{"compound": "B2 IrAl", "space_group": "Pm-3m", "method": "DFT (r2SCAN)", "lattice constant a [Å]": 2.993, "density [g/cm3]": 13.58, "mean distance to the closest neighbouring atom [Å]": 2.592, "measured": "a = 2.985 Å (B2), density 13.709 g/cm³ (X-ray)"}
{"compound": "ytterbium oxychloride (YbOCl)", "space_group": "R3̄m", "system": "under uniaxial strain of -2% in the [112̄0] direction", "method": "MS1", "remark": "4f levels left out", "theoretical band-gap energy [eV]": 5.07}
{"compound": "ScNi₂Si₃", "space_group": "I4/mmm", "system": "uniaxially strained by +3% along [100], zero transverse strain", "method": "N12", "density of states N(E) averaged over approximately E_F ± 0.4 eV [states/eV per atom]": 0.499, "energy difference ΔE with respect to the unstrained lattice [meV per atom]": 9.108, "uniaxial normal stress (compression negative) [GPa]": 7.112}
{"compound": "UAsTe", "space_group": "P4/nmm", "method": "N12", "density of states N(E) averaged over approximately E_F ± 0.2 eV [states/eV per atom]": 1.881, "degree of spin polarisation around E_F [%]": 87.28, "largest single-site spin moment (m_max) [μ_B]": 2.286, "measured": "UAsTe (I4/mmm): ordered moment 1.29 μB (for U, neutron diffraction)"}
{"compound": "Zr₅Au₃", "space_group": "P4/mmm", "method": "rev-vdW-DF2", "volume per atom [Å3/atom]": 20.5}
{"compound": "AgAlTiO₄", "space_group": "I4̄", "method": "MACE-MPA-0 (machine-learned potential)", "bulk modulus B [GPa]": 40}
{"compound": "GeSc₄Se₇", "space_group": "P3̄m1", "system": "under uniaxial strain of +0.75% in the [112̄0] direction", "method": "r2SCAN+rVV10", "theoretical band-gap energy [eV]": 1.19}
{"compound": "carbon disulfide (CS₂)", "space_group": "P4₂/mnm", "system": "2 GPa", "method": "rVV10", "remark": "doubtful", "m_h* (harmonic average over directions) [m₀]": 0.748}
{"compound": "Cr₂FeGaN", "space_group": "P4/mmm", "method": "DFT (r2SCAN)", "volume per atom [Å3/atom]": 11.9}
{"compound": "Sr₂PtCd₃Ga₄", "space_group": "P4̄m2", "method": "DFT-PBEsol", "volume per atom [Å3/atom]": 22.1}
{"compound": "SrMnTeO₆", "space_group": "P312", "method": "SCAN+rVV10", "m_h* (harmonic average over directions) [m₀]": 2.704, "largest single-site spin moment (m_max) [μ_B]": 2.712}
{"compound": "MgPb₃S₄", "space_group": "C2/m", "system": "+2% biaxial strain parallel to (001), zero out-of-plane strain", "method": "TPSSh", "theoretical lowest direct bandgap [eV]": 1.901}
{"compound": "Pd8Zn2Pb", "space_group": "C2/m", "method": "PET-OMat-S (machine-learned potential)", "remark": "without LO-TO splitting", "highest Γ-point phonon frequency [1/cm]": 201}
{"compound": "TiNbN₂", "space_group": "P4/mmm", "system": "biaxially strained by -0.8% in the (001) plane", "method": "mBEEF", "density of states N(E) averaged over approximately E_F ± 0.2 eV [states/eV per atom]": 0.451, "mean Fermi speed [10⁵ m/s]": 8.016, "mean in-plane stress (negative in compression) [GPa]": -5.506}
{"compound": "barium fluoride (BaF₂)", "space_group": "P4/nmm", "system": "under uniaxial strain of -1% in the [110] direction", "method": "hybrid DFT (HSE06)", "volume per atom [Å3/atom]": 18.3, "measured": "unstrained BaF2 (Fm-3m): volume 19.86 Å³/atom (diffraction)"}
{"compound": "Li₂CdGeS₃Se", "space_group": "Cm", "method": "BLYP", "remark": "doubtful", "m_h* (harmonic average over directions) [m₀]": 1.454}